Computed values

Ga₅Al₃P₈ (space group P3m1) was studied in r2SCAN meta-GGA, where its electron effective mass equals 0.33 electron masses.
ZrHf₂O₆ (space group Cm) was studied in r²SCAN+D3(BJ)-ATM (remark: doubtful: it includes the strain energy of another functional's geometry), where its formation energy equals -3.6 eV per atom.
BaNiO₃ (space group P6₃mc) (+1% biaxial strain in the (0001) plane) was studied in GGA-PBEsol, where its lowest optical phonon at the zone centre (negative if imaginary) equals 41.90 cm⁻¹.
Sr₂ZrTiO₆ (space group C2/m) was studied in r²SCAN0, where its calculated smallest direct gap equals 5.313 eV.
PdCuGa₂ (space group P4/mmm) was studied in PET-OMAD-S (machine-learned potential), where its bulk modulus equals 131 GPa.
Within DFT-LDA, SrAg₂Se₂ (space group P-3m1) (remark: without LO-TO splitting) is found to have a highest zone-center phonon of 180 cm⁻¹.
Within GGA-PBEsol, Li₂SrTe₂ (space group P-3m1) is found to have a calculated band gap of 2.3 eV.
Ag3Tl3TeSe5 (space group Cm) was studied in GGA-PBEsol, where its density of states within about 0.4 eV of the Fermi level equals 0.556 states/eV per atom, its shear modulus (Hill average) equals 21.40 GPa, its Young's modulus (Hill average) equals 57.65 GPa, its highest zone-centre vibration of the computed cell equals 157.2 cm⁻¹, its energy of mixing from AgTlSe2 and AgTlTe2 in the R-3m structure equals 3.358 meV/atom and its Poisson's ratio (Hill average) equals 0.347.
Within HISS, Tl₃VSe₄ (space group I-43m) is found to have a calculated smallest direct gap of 2.656 eV.
LuMoO₄Cl (space group P-1) was studied in optB88-vdW, where its calculated band gap equals 2.8 eV.
MnHfF₆ (space group R-3) was studied in AM05, where its formation energy equals -3.2 eV per atom.
Within r2SCAN meta-GGA, Ag₃Tl₂BiO₆ (space group C2/m) is found to have a volume of 17 Å³ per atom.
RbK₃Na₂As₂ (space group P3m1) (-3% uniaxial strain along [11-20]) was studied in PET-OMat-S (machine-learned potential), where its energy relative to the unstrained cell equals 2.515 meV/atom and its uniaxial stress, positive in tension equals -0.788 GPa.
Within r2SCAN meta-GGA, GaAl₃N₄ (space group P3m1) (-1.2% uniaxial strain along [0001]) is found to have a calculated smallest direct gap of 4.021 eV. Experimentally, Al0.75Ga0.25N (alloy, wurtzite, P63mc) has a band gap of 5.25 eV (film, 300 K, deep-UV photoluminescence).
tetragonal HfO₂ (+2% uniaxial strain along [110]) was studied in HSE06+BSE, where its refractive index at 589 nm with excitons equals 2.251. Measurements on unstrained HfO2 (phase not stated) find a refractive index of 2.08 (at 600 nm, 298 K).
V₂CP₂ (space group C2/m) was studied in rVV10, where its lattice constant a equals 5.274 Å, its lattice constant b equals 3.045 Å, its lattice constant c equals 7.623 Å, its density equals 4.899 g/cm³, its mean distance to the nearest neighbour equals 2.227 Å and its β of the conventional cell equals 103.2 °.
Within GGA-PBEsol, Hf₂GePtS₈ (space group C2/m) is found to have a lowest optical phonon at the zone centre (negative if imaginary) of -89.78 cm⁻¹.
LuAs2O4Cl (space group P4/mmm) was studied in r²SCAN+D3(BJ)-ATM, where its hole mass (harmonic mean over directions) equals 1.047 m_e.
Within HISS, ScSbO4 (space group I41/a) is found to have a calculated band gap of 5.8 eV.
Within GGA-PBEsol, Cs₂AgRhCl₆ (space group P-3m1) is found to have a calculated band gap of 1.4 eV.
Within GGA-PBEsol, SrPb₃S₄ (space group Cmmm) is found to have a formation energy of -1.0 eV per atom.
LaZrCo₂ (space group P4/mmm) was studied in GGA-PBEsol, where its density of states within about 0.2 eV of the Fermi level equals 0.943 states/eV per atom, its shear modulus (Hill average) equals 17.95 GPa, its Young's modulus (Hill average) equals 51.15 GPa, its elastic constant C11 equals 167.6 GPa, its elastic constant C12 equals 82.26 GPa and its elastic constant C13 equals 82.67 GPa.
ThNBr (space group P4/nmm) (-0.5% biaxial strain in the (001) plane) was studied in M05, where its calculated band gap equals 4.9 eV.
Within SCAN+rVV10, MgIr₂Ga (space group P4/mmm) (+0.75% biaxial strain in the (100) plane) is found to have a volume of 14 Å³ per atom.